Computed values

HSE06@PBE run on chalcopyrite AgGaS2 (110), film thickness 8.0 Å finished: computed E_g^dir = 2.901 eV; vs experiment: bulk AgGaS2 (I-42d): band gap = 2.73 eV
revTPSS run on Si3P4 (space group I-43d, #220), neutral vacancy on the phosphorus sublattice, 28-atom cell, Si-rich growth conditions (remark: doubtful: it includes the strain energy of another functional's geometry) finished: formation enthalpy = 2.19 eV
PBE+D4 run on Bi2O2Te (101) (space group I4/mmm, #139), film thickness 3.8 Å finished: computed bandgap energy = 0.97 eV
r2SCAN meta-GGA run on Cd2HgS2Se (space group P3m1, #156) finished: lattice parameter along the a axis = 4.233 Å, lattice parameter c = 10.38 Å
DFT-LDA run on WSiC2 (space group P3m1, #156), neutral silicon on the carbon site (next to 1 Si and 3 W), supercell size: 32 atoms finished: density of states within about 0.4 eV of the Fermi energy = 0.284 states/eV per atom
rVV10 run on WMoSSe3 (space group Pmn2_1, #31) finished: lattice parameter along the a axis = 3.318 Å, lattice parameter b = 5.745 Å, lattice parameter c = 13.00 Å
HSE06@PBE run on antifluorite Mg2Ge (111) (space group Fm-3m, #225), film thickness 14.8 Å finished: valence band maximum below the vacuum level = 3.49 eV
DFT (PBEsol) run on SnGe3Te4 (010) (space group Cm, #8), film thickness 8.4 Å finished: valence band maximum below the vacuum level = 4.54 eV
r2SCAN meta-GGA run on HfZrSi2 (space group Pmc2_1, #26), tungsten at the hafnium position, W doping level: 25% finished: density of states within about 0.4 eV of the Fermi energy = 0.362 states/eV per atom
DFT (PBE) run on fcc In finished: volume = 27.9 Å3/atom; vs experiment: In (I4/mmm): volume = 25.49 Å³/atom (diffraction)
DFT-LDA run on Pb3Sn3S5Se (space group Cm), Li substituting for Sn (next to 4 S and 2 Se), 16.7% Li finished: computed energy gap between occupied and unoccupied states = 0.000 eV
PW91 run on MoNiAl4 (space group I4/mmm, #139) (remark: doubtful) finished: density of states within about 0.4 eV of the Fermi energy = 0.359 states/eV per atom
DFT (PBE) run on HfC, (001) surface slab, thickness ≈ 9 Å, Ta substituted for the outermost Hf finished: density of states within about 0.2 eV of the Fermi energy = 0.188 states/eV per atom
HSE06@PBE run on wurtzite CdTe (10-10), film thickness 11.9 Å finished: valence band maximum below the vacuum level = 5.67 eV; vs experiment: CdTe (F-43m): ionisation energy = 5.7 eV
DFT-LDA run on Pb2SeTe (11-20) (space group R-3m, #166), film thickness 4.4 Å finished: valence band maximum below the vacuum level = 4.92 eV
DFT (PBE) run on Rh3Te4 (001) (space group C2/m, #12), film thickness 11.9 Å finished: γ_surf = 0.93 J m-2
WC run on Zn4Se2TeS (100) (space group I-42m, #121), film thickness 11.4 Å finished: electron affinity = 3.95 eV
DFT (PBE) run on CoFe (010) (space group Cmmm, #65), film thickness 11.9 Å (remark: doubtful: it includes the strain energy of another functional's geometry) finished: γ_surf = 2.29 J m-2
PBE+D3(BJ) run on Ga4Te3S (space group P3m1, #156), neutral sulfur on the tellurium site (site 2 of 3), supercell size: 32 atoms finished: computed widest band gap in the vicinity of the Fermi level = 0.323 eV, computed energy gap between occupied and unoccupied states = 0.323 eV
r2SCAN meta-GGA run on alpha-Ti (0001), film thickness 4.6 Å finished: γ_surf = 2.08 J m-2; vs experiment: Ti (P63/mmc): mean surface energy = 1.7 J/m²
rev-vdW-DF2 run on Mo4SOSe3Te3 (space group Pm, #6) finished: density of states within about 0.4 eV of the Fermi energy = 0.327 states/eV per atom, mixing energy relative to Mo4S2Se3Te3 and Mo4O2Se3Te3 in the Pm structure = 4.355 meV/atom
PW91 run on full-Heusler FeCo2In (110), film thickness 4.2 Å (remark: doubtful: it includes the strain energy of another functional's geometry) finished: γ_surf = 1.48 J m-2
PBE+D4 run on BiSb3Se2S4 (space group Cm, #8) finished: volume = 25.0 Å3/atom
HSE03 run on ScInO3 (11-20) (space group R3c, #161), film thickness 8.1 Å finished: electron affinity = 4.12 eV